Calculated properties

With revTPSS, we obtain for TiTa2VC3 in R3m a density of states within about 0.2 eV of the Fermi level of 0.625 states/eV per atom. Calculations on Ga<sub>4</sub>V<sub>8</sub>BC<sub>3</sub> in R3m (-1.6% (0001) biaxial strain) with v2-sregTM yield a theoretical band gap of 0.00 eV. Calculations on cinnabar (mercury sulfide) (+4.5% [1-100]/[11-20] shear strain) with HSE06+D3 yield a mean distance to the nearest neighbour of 2.366 Å, a shortest distance from Hg to its first shell of neighbours of 2.365 Å and a longest distance from Hg to its first shell of neighbours of 2.368 Å. Calculations on Pt<sub>2</sub>NiCo<sub>21</sub> in Immm with PBEsol yield a longest distance from Ni to its first shell of neighbours of 2.490 Å. Calculations on Mo<sub>7</sub>Ti<sub>6</sub> in R-3m with MACE-MPA-0 (machine-learned potential) yield a formation energy of 0.04 eV/atom. Calculations on NiPtFeMn in Pmmm with PBEsol yield a largest spin moment on one atom of 2.778 μB. Calculations on GaSe<sub>2</sub> in P1 with PBEsol yield a volume of 23.9 Å³/atom. Calculations on SnZn<sub>2</sub>GeAsSb<sub>3</sub> in P1 (external pressure of 1 GPa) with HSE06 (remark: doubtful) yield a theoretical band gap of 0.52 eV. Calculations on HfAlLaO<sub>5</sub> in C2/c with LAK yield a hole mass (harmonic mean over directions) of 2.703 m_e and a median energy of the optical transitions of 9.615 eV. With r2SCAN, we obtain for tetragonal LaVO4 in I41/amd (+1% uniaxial strain along [100]) (remark: doubtful) a hole mass (harmonic mean over directions) of 1.558 m_e. With PBEsol, we obtain for MoMnPb<sub>2</sub>O<sub>6</sub> in I4/m a formation energy of -1.62 eV/atom. Calculations on Ge4Sn4S2Te5Se in P2/m with PBEsol yield a formation energy of -0.21 eV/atom. Calculations on InCa<sub>5</sub> in C2/m with r2SCAN+SOC (remark: doubtful) yield a density of states within about 0.2 eV of the Fermi level of 0.834 states/eV per atom. Calculations on Au2B2S2TeSe in C2 with PBEsol yield a lowest optical phonon at the zone centre (negative if imaginary) of 41.59 cm⁻¹. With HSE06+D3, we obtain for CS2 in P42/mnm (at 4.5 GPa) a change in volume of -34.23 %. Calculations on CuCa<sub>2</sub>BaSi<sub>2</sub>O<sub>8</sub> in P-3m1 with r2SCAN yield a formation energy of -2.87 eV/atom. In the lab, C2H6O6 (P21/c) at ambient pressure shows a highest zone-centre phonon of 3498 cm⁻¹ (295 K, polarized infrared reflectance). Calculations on C<sub>2</sub>H<sub>6</sub>O<sub>6</sub> in P2<sub>1</sub>/c (external pressure of 1.5 GPa) with r2SCAN+D3(BJ) (remark: without LO-TO splitting) yield a highest zone-center phonon of 3167 cm-1. Calculations on InPbCsCl<sub>6</sub> in P312 (+0.75% (0001) biaxial strain) with HSE06 yield a volume of 37.8 Å³/atom. Calculations on TiIrGe in P-6m2 with PET-OMat-S (machine-learned potential) yield a formation energy of -0.71 eV/atom. Calculations on hexagonal dicobalt germanide with PBEsol+DMFT yield a largest lasting moment of a d shell in the paramagnet of 0.393 μB, a largest instantaneous moment of a d shell of 1.458 μB and a mass enhancement of the quasiparticles of 1.616. Calculations on Bi4SSeTe4 in R3m, no. 160 with rev-vdW-DF2 yield a formation energy of -0.29 eV/atom. With r2SCAN, we obtain for Si<sub>2</sub>CGe in Cmm2 ([001] axis strained uniaxially by +3%) a density of states within about 0.4 eV of the Fermi level of 0.048 states/eV per atom, an energy relative to the unstrained cell of 7.627 meV/atom and a uniaxial stress, positive in tension of 5.437 GPa. With HSEsol, we obtain for VBAsO in P4/nmm a theoretical band gap of 0.00 eV. With G0W0+BSE, we obtain for Zn<sub>2</sub>Cd<sub>2</sub>SeTe<sub>3</sub> in P-4m2 a median energy of the optical transitions of 4.524 eV.